Simulation summary

Within LDA, Pt<sub>2</sub>Sn<sub>2</sub>S<sub>7</sub>Te (Cm, no. 8) is found to have a computed band gap of 0.37 eV.
Experiment gives YVO4 (I41/amd) a thermal conductivity of 8.9 W/(m K) (in the basal plane, 295 K, quasi-one-dimensional flash method) and a thermal conductivity of 12.1 W/(m K) (along c, 295 K, quasi-one-dimensional flash method). Within r²SCAN, yttrium orthovanadate (YVO<sub>4</sub>) (I4<sub>1</sub>/amd, no. 141) is found to have a mean lattice thermal conductivity at 300 K of 9.338 W/(m K), a lattice thermal conductivity across the c axis at 300 K of 8.222 W/(m K), a lattice thermal conductivity along the c axis at 300 K of 11.57 W/(m K) and a mean lattice thermal conductivity at 300 K with a single isotope of each element of 9.348 W/(m K).
Within PBEsol, YRh3P (I4mm) is found to have a resistivity times mean free path, ρλ (in the basal plane) of 17.60 10⁻¹⁶ Ω m², a resistivity times mean free path, ρλ (along c) of 17.38 10⁻¹⁶ Ω m², a Poisson's ratio (Hill average) of 0.357, a longitudinal speed of sound in a polycrystal of 5.481 km/s, a transverse speed of sound in a polycrystal of 2.585 km/s and an elastic Debye temperature of 343.6 K.
Ta4ZnAlN2 (P-6m2) was studied in PET-OMat-S (machine-learned potential), where its elastic constant C44 equals 113.8 GPa, its Poisson's ratio (Hill average) equals 0.327, its longitudinal speed of sound in a polycrystal equals 4.663 km/s, its transverse speed of sound in a polycrystal equals 2.364 km/s and its elastic Debye temperature equals 327.1 K.
RbCaSb (P4/nmm) was studied in PBEsol+D3, where its formation energy equals -0.91 eV/atom.
ε-tantalum nitride (P-62m, no. 189) was studied in PBEsol (remark: without LO-TO splitting), where its highest zone-center phonon equals 704 cm-1.
Y<sub>6</sub>O (P-31m, no. 162) was studied in PBEsol, where its density of states within about 0.2 eV of the Fermi level equals 1.400 states/eV per atom, its shear modulus (Hill average) equals 31.18 GPa, its Young's modulus (Hill average) equals 78.40 GPa, its elastic constant C11 equals 96.79 GPa, its elastic constant C12 equals 35.22 GPa and its elastic constant C13 equals 30.05 GPa.
LaCO3F (P-62m) (+2.4% shear strain between [0001] and [11-20]) was studied in OFR2, where its energy relative to the unstrained cell equals 0.826 meV/atom and its shear stress equals 0.905 GPa.
When CrTe (P63/mmc) is measured, a = 3.989, c = 6.223 Å (NiAs type). NiAs-type CrTe (P63/mmc) was studied in r²SCAN, where its lattice constant a equals 4.126 Å, its lattice constant c equals 6.439 Å, its density equals 6.282 g/cm³ and its mean distance to the nearest neighbour equals 2.875 Å.
Within evGW0@r2SCAN, In3GaP3As (Amm2) (+1% biaxial strain in the (001) plane) is found to have a computed smallest direct gap of 1.219 eV.
Within BEEF-vdW, Nb2Ag (I4/mmm) (remark: without LO-TO splitting) is found to have a highest zone-center phonon of 220 cm-1.
InAsS (P2<sub>1</sub>/m, no. 11) ([100] axis strained uniaxially by +0.8%) was studied in PBEsol, where its lowest optical phonon at the zone centre (negative if imaginary) equals 25.25 cm⁻¹.
Pt<sub>2</sub>PdAs<sub>2</sub> (R-3m, no. 166) (in the unit cell of PdPt<sub>2</sub>Sb<sub>2</sub>) was studied in r²SCAN, where its mean distance to the nearest neighbour equals 2.578 Å and its mean distance from the As site to its 6 nearest neighbours equals 2.715 Å.
Within HSE06, IrRuMnNb (F-43m, no. 216) (-0.5% equibiaxial strain in (111)) is found to have a volume of 14.9 Å³/atom.
InPd<sub>7</sub> (I4/mmm, no. 139) ([100] axis strained uniaxially by +2%) was studied in rev-vdW-DF2, where its computed band gap equals 0.00 eV.
Sc<sub>6</sub>O (P-31m, no. 162) ([0001] axis strained uniaxially by -3%) was studied in PBEsol, where its volume equals 19.8 Å³/atom.
Within r²SCAN, InGaGe2O7 (Imma) (remark: doubtful: the cell and its end members may not have kept one structure) is found to have an energy of mixing from In2Ge2O7 and Ga2Ge2O7 in the Fd-3m structure of -5.789 meV/atom.
Ir<sub>3</sub>SrB<sub>2</sub> (P6/mmm, no. 191) was studied in PBEsol, where its density equals 14.07 g/cm³, its mean distance to the nearest neighbour equals 2.311 Å, its lattice constant a equals 5.662 Å, its lattice constant c equals 2.917 Å and its mean distance from the Sr site to its 20 nearest neighbours equals 3.183 Å.
Within HSE06, In<sub>2</sub>BNAs<sub>2</sub> (P3m1, no. 156) is found to have a density of states within about 0.2 eV of the Fermi level of 0.085 states/eV per atom, a shear modulus (Hill average) of 33.64 GPa, a Young's modulus (Hill average) of 89.19 GPa, an elastic constant C11 of 122.7 GPa, an elastic constant C12 of 54.02 GPa and an elastic constant C13 of 56.84 GPa.
Pb<sub>5</sub>SrSi<sub>2</sub>Cl<sub>4</sub> (C2/m, no. 12) was studied in PET-MAD-S 1.6 (machine-learned potential), where its formation energy equals -0.76 eV/atom.
Within HSE06, LaBaNaI<sub>6</sub> (P3, no. 143) is found to have a formation energy of -1.82 eV/atom.
Within r²SCAN, BaLi2Te2 (I4/mmm) is found to have a computed smallest direct gap of 1.708 eV.
Within HISS, GaNaS<sub>2</sub> (I4/mcm, no. 140) is found to have a hole mass (harmonic mean over directions) of 0.831 m_e, a shear modulus (Hill average) of 15.76 GPa, a Young's modulus (Hill average) of 41.24 GPa, an elastic constant C11 of 64.58 GPa, an elastic constant C12 of 25.66 GPa and an elastic constant C13 of 7.53 GPa.
VTa (Pm-3m, no. 221) (superlattice, 1/1 stacking) was studied in LDA+SOC, where its density of states within about 0.4 eV of the Fermi level equals 1.628 states/eV per atom.